First-principles data

Crystal; Symmetry; Case; Method; Calculated Eg^dir [eV]; experiment
SnAl₂GeO₆; R3; +1.2% (0001) biaxial strain; PBE0@PBE; 3.587; -
γ-Sn₃N₄; -; -; SCAN; 0.822; band gap = 1.6 eV (γ, spinel, direct, approximate)
SrSe; Fm-3m; -; GW (G₀W₀@PBE); 4.024; smallest direct gap = 4.47 eV (NaCl type, single crystal, 2 K, direct gap at X point)
SrAl₂TiO₆; P4/mmm; with the lattice vectors of SrAl₂ZrO₆; HSE06+D3(BJ)-ATM; 1.712; -
ZrGeSi₄N₈; Pm; +2% strain applied along the [001] axis; GGA-PBE; 2.511; -
GeSn₅N₈; Pm; -; r2SCAN+rVV10; 0.461; -
SnGeO2; Cm; -; r²SCAN; 2.421; -
Pb₃ZrTi₂O₉; Pmm2; +1.6% (001) biaxial strain; GGA-PBEsol; 2.321; -
MgZnO₂; P3m1; +1% (0001) biaxial strain; PW91; 1.715; MgZnO2 (alloy, P63mc): band gap = 4.5 eV (film)
AgThCuS₃; Cmcm; with the lattice vectors of KThCuS₃; HSE06; 2.782; -
LaKO₂; P6₃/mmc; -; HSE06@PBE; 2.746; -
K₂TaNbO₆; P4/mmm; +4.5% [100] uniaxial strain, lateral dimensions fixed; HSE06; 3.241; -